Calculated properties

Crystal	Space group	Functional	Result	measured
orthorhombic Ca5Po4Se	Immm, #71	r2SCAN+rVV10 shifted to the HSE06 gap	calculated absorption onset relative to the band gap 1.04 eV; threshold energy for direct absorption of 10 per micrometer 3.27 eV; α_dir(589 nm) 0.00 per μm; ideal solar conversion efficiency of a 0.5 micron thick PV cell without phonon-assisted absorption 3.7 %	-
rhombohedral Tb7RhBr12	R-3, #148	r2SCAN+rVV10	principal component of the electric field gradient at the rhodium site 1.13 ×10²¹ V/m²; quadrupole asymmetry parameter for rhodium 0.00	-
orthorhombic Ag2Au3Zn3	Immm, #71	DFT (r2SCAN)	cell volume per atom 16 Å³ per atom	-
hexagonal Hf2MnCo3	P63/mmc, #194	DFT (r2SCAN)	net spin moment 0.8 μB per atom	-
cubic Ca3Ir4Si4	I-43m, #217	DFT (r2SCAN)	cell volume per atom 19 Å³ per atom	volume 18.55 Å³/atom (diffraction)
Al2Se2IBr	Cm	r2SCAN+rVV10	calculated direct band gap 2.34 eV; calculated E_g (with SOC) 2.24 eV	-
monoclinic Ca2NbWO6	P21/c, #14	r2SCAN+U	net spin moment 0.0 μB per atom	-
monoclinic Ti3Zn4Ga2	C2/m, #12	DFT (r2SCAN)	nearest-neighbour Zn–Zn distance 2.40 angstrom; Zn–Ga nearest-neighbor distance 2.44 angstrom; Ti–Zn nearest-neighbor distance 2.82 angstrom	-